Computed values

GaLuO₃ in P3m1, -1.2% biaxial strain in the (0001) plane by RPBE+D3 -> atomic volume 12.9 Å³/atom
Li₆MoO₆ in R3̄ by PBE -> static relative permittivity 16.7
magnesium metagermanate in R32, +1.6% biaxial strain in the (11-20) plane by PBEsol+D3(BJ) (remark: doubtful) -> harmonic mean of the directional hole effective masses 2.404 m₀
LaNiAl2 in Cmmm, +1.5% biaxial strain in the (001) plane by PBEsol -> D(E) averaged from about 0.2 eV below to about 0.2 eV above E_F 0.815 states/eV per atom, strain energy 4.752 meV per atom, direction-averaged in-plane stress σ_ip (positive for tension) 2.299 GPa
YHg in Pm-3m, -2% biaxial strain in the (001) plane by rSCAN -> D(E) averaged from about 0.2 eV below to about 0.2 eV above E_F 0.811 states/eV per atom, mean carrier speed at the Fermi energy 4.447 10⁵ m/s, strain energy 5.579 meV per atom, direction-averaged in-plane stress σ_ip (positive for tension) -1.557 GPa
InAuSb2 in P-4m2 by r2SCAN -> wavenumber of the lowest-lying optical phonon at the Brillouin zone centre (negative if imaginary) 37.50 cm-1
NiPtSi₂Ti₂ in Pmn2₁ by PBEsol -> atomic volume 13.7 Å³/atom
Ni3ZnC in Pm-3m by LDA -> atomic volume 10.0 Å³/atom
CsFeO₃Rb₂ in C2/m by PBE+U -> a 7.806 Å, cell length b 11.81 Å, length of lattice vector c 7.036 Å, lattice parameter β (conventional cell) 104.6 degrees
Mn₃Te₄Zn in P4̄3m, on the lattice of ZnCd3Te4 by HSE06 -> largest atomic spin magnetic moment 4.546 Bohr magnetons
sulvanite-type Cu3TaS4 in P-43m by PET-OMat-S (machine-learned potential) -> wavenumber of the lowest-lying optical phonon at the Brillouin zone centre (negative if imaginary) 82.31 cm-1
palladium dioxide in I4₁/amd by PBE -> a 3.979 Å, length of lattice vector c 9.770 Å, density 5.943 g cm⁻³, mean nearest-neighbor separation 1.987 Å, shortest O nearest-neighbour distance 1.987 Å, longest center-to-vertex distance in the O coordination polyhedron 2.041 Å [lab value: PdO2 (rutile, P42/mnm): density 7.44 g/cm³ (powder, pycnometric)]
ordered Hf₀.₈Ti₀.₂C in Immm by r2SCAN -> atomic volume 12.0 Å³/atom
orthorhombic platinum silicide, -0.8% uniaxial strain along [001] by PBE -> longest center-to-vertex distance in the Si coordination polyhedron 2.895 Å, mean ε_trans 0.280 %
GeSn₂Ta₃ in P3m1 by PBE -> atomic volume 23.1 Å³/atom
calcium sulfate in F4̄3m, at 1 GPa by PET-OMat-S (machine-learned potential) -> atomic volume 25.3 Å³/atom [lab value: CaSO4 (Cmcm) at ambient pressure: volume 12.73 Å³/atom (diffraction)]
tellurium-I by PBE+D3 -> atomic volume 33.0 Å³/atom [lab value: volume 33.77 Å³/atom (diffraction)]
MoS2, sheet, +0.8% biaxial strain in its plane by PBEsol -> mean nearest-neighbor separation 2.396 Å, thickness between the outermost atoms 3.100 Å, shortest Mo nearest-neighbour distance 2.396 Å, longest center-to-vertex distance in the Mo coordination polyhedron 2.396 Å
Au₃Cu₃Sn₂ in P6̄m2 by revPBE+SOC (remark: doubtful: it includes the strain energy of another functional's geometry) -> formation energy from the elements 0.03 eV atom⁻¹
Te₅Tl₂ in I4/m by PBEsol -> bulk modulus 19 GPa
InN₃ScY in Imm2, +3.6% shear strain between [001] and [100] by PBEsol -> static relative permittivity 53.4
ordered Mg₀.₅Zn₀.₅O in Pmc2₁, +1% uniaxial strain along [100] by PBE0@PBE -> calculated minimum direct band gap 4.587 eV [lab value: Mg0.5Zn0.5O (alloy, P63mc): band gap 4.5 eV (film)]
Al₃AsPSb in P3m1, on the lattice of Ga3PAsSb by PBE -> mean nearest-neighbor separation 2.472 Å, mean distance d_avg of the 4 nearest atoms from the Al site 2.529 Å
CSi2 in P-3m1 by GFN1-xTB (tight binding) (remark: doubtful: it relaxed to a cell whose proportions differ from the given one's by over 8%) -> atomic volume 14.5 Å³/atom
Hg₂Te₃Zn in Imm2, -1.5% uniaxial strain along [100] by MACE-MPA-0 (machine-learned potential) -> atomic volume 34.3 Å³/atom
Co₄Fe₅Pd in P4/m by EAM (force field) -> wavenumber of the lowest-lying optical phonon at the Brillouin zone centre (negative if imaginary) 102.1 cm-1
MoSeTe in P6₃mc by rev-vdW-DF2 -> a 3.418 Å, length of lattice vector c 13.49 Å, density 7.359 g cm⁻³, mean nearest-neighbor separation 2.610 Å
Au₃Cu₄PdSn₄ in Amm2, -0.75% uniaxial strain along [100] by PBEsol (remark: doubtful) -> strain energy 0.513 meV per atom
CSi₃ in P3m1, +1.6% biaxial strain in the (0001) plane by LDA -> D(E) averaged from about 0.4 eV below to about 0.4 eV above E_F 0.155 states/eV per atom
ordered Hf₀.₂₅Zr₀.₇₅O₂ in P4̄2m, -2% biaxial strain in the (110) plane by PBEsol (remark: doubtful) -> effective mass of electrons 0.84 m₀
CdSSeZn in Pmm2, +0.8% uniaxial strain along [001] by PBE -> a 4.062 Å, cell length b 4.110 Å, length of lattice vector c 5.932 Å, density 4.843 g cm⁻³, mean nearest-neighbor separation 2.464 Å, shortest Se nearest-neighbour distance 2.488 Å
AsGaLa₂Pd₂ in Imm2 by PBEsol -> D(E) averaged from about 0.2 eV below to about 0.2 eV above E_F 0.483 states/eV per atom